DFT results

crystal  space group  case  experiment  theory  remark  result
BaHgSe2  Pmc2_1  -  band gap = 1.56 eV (optical diffuse reflectance spectroscopy)  evGW0@PBEsol  -  calculated largest spacing between adjacent energy levels near the Fermi level 1.669 eV; calculated highest occupied to lowest unoccupied eigenvalue gap 1.669 eV
CaGaSc  P4/nmm  neutral V_Ca defect, 24-atom cell, from the pure elements  -  hybrid DFT (HSE06)  doubtful: it includes the strain energy of another functional's geometry  formation enthalpy 2.8 eV
AgSbS2  Pnma  (100) surface, 9.3 Å film  bulk AgSbS2 (miargyrite, monoclinic, Cc): band gap = 1.72 eV (powder, diffuse reflectance spectroscopy)  HISS  -  calculated E_g^dir 2.018 eV
(11-20) Co4NiPd2 surface  R3m  5.1 Å film  -  EAM (force field)  -  surface energy γ 1.9 J/m2
Cr4Te8V  P-3m1  Sn_Cr defect (8-fold site), 1 in 8  -  DFT (PBEsol)  -  unit-cell parameter a 7.710 Å; unit cell dimension c 6.602 Å; average nearest-neighbor distance at the 8-coordinate dopant site 3.236 Å; relative variation of the volume per atom 10.75 %
V4Mo3  R-3m  -  -  DFT (LDA)  doubtful: it includes the strain energy of another functional's geometry  ΔH_f -0.1 eV atom⁻¹
(100) K2O4PTl surface  Imm2  8.5 Å film  -  DFT (r2SCAN)  -  surface energy γ 0.5 J/m2
MoTaW3  Fmm2  -  -  DFT (r2SCAN)  -  V/N 16 Å^3/atom
Co3Zn  P-6m2  -  -  DFT (r2SCAN)  -  average DOS within approximately ±0.2 eV of the Fermi level 0.808 states/eV per atom; average v_F 2.854 10⁵ m/s; spin polarization around the Fermi energy -64.70 %; largest single-site spin moment (m_max) 1.928 Bohr magnetons
AcO6OsRb2  Fm-3m  -  -  hybrid DFT (HSE06)  -  average DOS within approximately ±0.2 eV of the Fermi level 0.427 states/eV per atom
MoRu2Co  P-6m2  (11-20) surface, 4.0 Å film  -  DFT (PBEsol)  -  net spin moment 0.5 Bohr magnetons per atom
InSe2  -  neutral V_Se defect (next to 3 In) in a sheet, 24-atom cell  -  r2SCAN+D3(BJ)-ATM  -  calculated largest spacing between adjacent energy levels near the Fermi level 0.367 eV; calculated highest occupied to lowest unoccupied eigenvalue gap 0.000 eV
Al4Mo2Sc  I4/mmm  -  -  DFT (PBEsol)  -  ΔH_f -0.4 eV atom⁻¹
BiC2Sb3Y8  Amm2  -  -  MACE-MPA-0 (machine-learned potential)  -  ΔH_f -0.8 eV atom⁻¹
Bi2KO6Sb  R3  neutral V_K defect, 40-atom cell, from the pure elements  -  r2SCAN+D3(BJ)  -  formation enthalpy 3.7 eV
Mg2PdSn2  I41/amd  (001) surface, 14.7 Å film  -  vdW-DF2  -  calculated VBM–CBM gap 0.0 eV
BiLaPd6  P4/mmm  Sn_Bi defect, 1 in 4  -  r2SCAN+SOC  -  average DOS within approximately ±0.4 eV of the Fermi level 0.338 states/eV per atom
Ba2ZrTiN4  P4mm  O substituting for N (next to 1 Zr), 1 in 16  -  DFT (r2SCAN)  -  unit-cell parameter a 4.071 Å; unit cell dimension c 8.218 Å; average distance from the dopant atom to the nearest neighboring atom 2.025 Å; relative variation of the volume per atom -0.595 %
Ag4Cu3  R-3m  neutral Ag_Cu defect (next to 12 Cu), 28-atom cell, Ag-rich  -  DFT (LDA)  doubtful: it includes the strain energy of another functional's geometry  formation enthalpy 0.0 eV
CoRuP2  P21/m  -  -  hybrid DFT (HSE06)  -  average DOS within approximately ±0.2 eV of the Fermi level 0.146 states/eV per atom
TiAu4  I4/m  -  -  hybrid DFT (HSE06)  doubtful: the average over energy may be far from the value at the Fermi level itself, and can even change the other way  average DOS within approximately ±0.2 eV of the Fermi level 0.394 states/eV per atom
(100) Al2Ni surface  I4/mmm  8.0 Å film  -  PET-MAD-S 1.6 (machine-learned potential)  -  surface energy γ 1.7 J/m2
SiSe2  P21/c  -  SiSe2 (phase not stated): band gap = 2.4 eV  rVV10  -  calculated largest spacing between adjacent energy levels near the Fermi level 1.987 eV; calculated highest occupied to lowest unoccupied eigenvalue gap 1.987 eV
AgCr2H4O10Sc  P-1  vanadium substituting for chromium, 1 in 6  -  DFT (PBEsol)  -  calculated largest spacing between adjacent energy levels near the Fermi level 1.355 eV; calculated highest occupied to lowest unoccupied eigenvalue gap 0.000 eV
Ga4Se3Te3  Cm  neutral Se vacancy (site 2 of 3), 30-atom cell, from the pure elements  -  hybrid DFT (HSE06)  doubtful: it includes the strain energy of another functional's geometry  formation enthalpy 2.3 eV
(110) As4Au2La3 surface  C2/m  7.9 Å film  -  DFT (PBEsol)  -  work function Φ 3.8 eV
AlF5KRb  Pmmm  Cl_F defect (2-fold site), 1 in 20  -  hybrid DFT (HSE06)  -  unit-cell parameter a 3.990 Å; unit-cell parameter b 6.034 Å; unit cell dimension c 6.353 Å; average nearest-neighbor distance at the 2-coordinate dopant site 2.412 Å; relative variation of the volume per atom 8.970 %
La2OSe2  Cmcm  -  -  DFT (PBEsol)  doubtful  directionally averaged hole effective mass (harmonic mean) 0.659 m₀
HfFeRhIn  F-43m  neutral Hf-on-Fe antisite, 32-atom cell  -  DFT (r2SCAN)  doubtful  average DOS within approximately ±0.4 eV of the Fermi level 0.643 states/eV per atom; spin polarization around the Fermi energy -16.54 %; total magnetic moment per cell 11.69 Bohr magnetons; largest single-site spin moment (m_max) 2.315 Bohr magnetons
CNb2  Pnnm  -  CNb2 (orthorhombic): density = 7.85 g/cm³ (theoretical (fully dense))  DFT (r2SCAN)  -  unit-cell parameter a 4.935 Å; unit-cell parameter b 5.529 Å; unit cell dimension c 3.078 Å; density ρ 7.823 g/cm³; average distance from each atom to its closest neighbor 2.170 Å; average distance from C to its 6 nearest neighbors 2.200 Å
Ga2Ge2La  P-3m1  neutral Ge_i defect, 30-atom cell  -  r2SCAN+D3(BJ)  -  average DOS within approximately ±0.4 eV of the Fermi level 0.316 states/eV per atom
AlPt9Ta2  P4/mmm  neutral C_i defect, 24-atom cell  -  DFT (r2SCAN)  -  average DOS within approximately ±0.4 eV of the Fermi level 0.443 states/eV per atom